Computed values

Compound, Space group, Case, Functional, Remark, Result, lab value
lime (CaO), -, "Cd(Ca) center, 1/16 substitution", r2SCAN, -, substitution energy 3.82 eV, -
orthorhombic W2C, -, "W-site vanadium, 1/16 substitution", r2SCAN+rVV10, -, density of states within about 0.4 eV of the Fermi level 0.459 states/eV per atom, -
CdZnTe2, R3m, "Ga(Zn) center, -3% biaxial strain in the (0001) plane (cubic {111}), 1 in 7 substituted", PBEsol, -, lattice constant a 4.289 Å; lattice constant c 22.65 Å; mean distance from the doped site to its 4 nearest neighbours 2.706 Å; change in volume per atom 1.108 %, -
Pb5CdS6, C2/m, "Bi(Pb) center (site 3 of 3), 1/15 substitution", PBEsol, -, substitution energy 0.81 eV, -
Al2Si2O7(010) surface, P2_1/c, film 9.3 angstroms in thickness, PBEsol, -, surface energy 1.11 J/m2, -
Zn3GeTe2F6, C2, "Bi substituting for Te, 25% Bi", r2SCAN+D3(BJ), -, calculated widest gap near the Fermi level 1.608 eV; calculated gap between filled and empty levels 0.000 eV, -
Cu2MoSe4, I-42m, "2D slab, 2-layer slab", rVV10, -, hole mass (harmonic mean over directions) 0.572 m_e, -
SrZnO2, P3_121, -, r2SCAN+D3(BJ), -, volume 15.0 Å³/atom, SrZnO2 (Pnma): volume = 13.90 Å³/atom (diffraction)
SnSb2Te4, R-3m, "Hf(Sb) center, 1/8 substitution", HSE06, doubtful: it includes the strain energy of another functional's geometry, substitution energy -1.57 eV, -
Pd3TlH, Pm-3m, "Ge(Tl) center, 1/7 substitution", r2SCAN, "doubtful: the average over energy may be far from the value at the Fermi level itself, and can even change the other way", density of states within about 0.4 eV of the Fermi level 0.135 states/eV per atom, -
CuHfP2(101) surface, P4/nmm, film 9.9 angstroms in thickness, N12, doubtful: it includes the strain energy of another functional's geometry, surface energy 1.51 J/m2, -
Zr3Ag5(110) surface, P4/mmm, film 9.4 angstroms in thickness, r2SCAN, -, mean distance to the nearest neighbour 2.867 Å; distance between the film's outermost nuclei 7.249 Å; shortest distance between two atoms 2.818 Å, -